Within r2SCAN, Zn substituting for Ge in Co3PdGeSi3 [R3] (1 in 4) is found to have a substitution energy of -0.84 eV.
ordered Sn₀.₂₅Ge₀.₇₅F₂ [#5] was studied in PBE, where its longitudinal wave speed c_L in a polycrystal equals 2.031 km s⁻¹, its v_t (polycrystal) equals 1.251 km s⁻¹ and its θ_D^el equals 154.2 K.
Within PBE, the (010) face of ordered Ge₀.₅Si₀.₅O₂ [#65] (15.3 Å slab) is found to have a calculated band gap E_g of 1.91 eV.
ordered TlBr₀.₂₅Cl₀.₇₅ [#221] was studied in PBEsol, where its V/N equals 32.5 Å³/atom.
The (10-10) surface of Pd2In3 [P-3m1] (4.0 Å film) was studied in PET-MAD-S 1.6 (machine-learned potential), where its specific surface energy equals 1.26 J/m2.
ruthenium nickel silicide (RuNiSi₂) [#4] was studied in MACE-MPA-0 (machine-learned potential), where its V/N equals 12.2 Å³/atom.
The (100) surface of Ti2CO2 [I-4m2] (9.8 Å film) was studied in PBE, where its electron affinity (EA) equals 4.14 eV.
lithium copper fluoride (LiCu₂F₅) [#63] was studied in PBEsol, where its electronic DOS in a window of about ±0.4 eV centered on the Fermi energy equals 0.389 states/eV per atom, its spin polarisation in the vicinity of the Fermi level equals -80.72 % and its largest local magnetic moment (spin contribution) equals 0.716 μB.
In4Se3S [P3m1] was studied in PBE+D3(BJ), where its G_H equals 15.11 GPa, its Hill-averaged Young's modulus equals 38.57 GPa, its elastic stiffness coefficient c11 equals 66.38 GPa and its elastic stiffness coefficient c12 equals 22.23 GPa.
The (111) face of CaF2-type CoSi₂ (15.3 Å slab) was studied in LDA, where its vacuum work function equals 5.27 eV. In experiments on CoSi2 (Fm-3m), the work function is 4.77 eV (photoemission in ultrahigh vacuum).
A neutral Zr vacancy in ordered Hf₀.₇₅Zr₀.₂₅N [#123] (32 atoms per supercell) was studied in PBEsol, where its electronic DOS in a window of about ±0.4 eV centered on the Fermi energy equals 0.260 states/eV per atom.
Within PET-OMat-S (machine-learned potential), the (112̄0) face of ordered Cd₀.₅Zn₀.₅O [#160] (6.7 Å slab) is found to have a specific surface energy of 0.64 J/m2.
TiCa₂GeN₄ [#82] was studied in vdW-DF-C09, where its electron band mass equals 1.02 mₑ.
Within PBE, the (110) face of cubic CdSe [#216] (10.8 Å slab) is found to have an electron affinity (EA) of 4.49 eV. In experiments on CdSe (P63mc), the electron affinity is 4.95 eV (approximate value).
Within PBEsol, the (110) surface of ZrSiO4 [I41/amd] (9.4 Å film) is found to have a mean nearest-neighbour distance of 1.721 Å, a film thickness t from the outermost nuclear positions of 8.893 Å and a separation of the closest pair of atoms of 1.626 Å.
Within HSE06@PBE, the (110) surface of zinc-blende GaN [F-43m] (9.5 Å film) is found to have a calculated E_g (direct) of 2.840 eV. In the lab, bulk GaN (zincblende, F-43m) shows a band gap of 3.3 eV (0 K).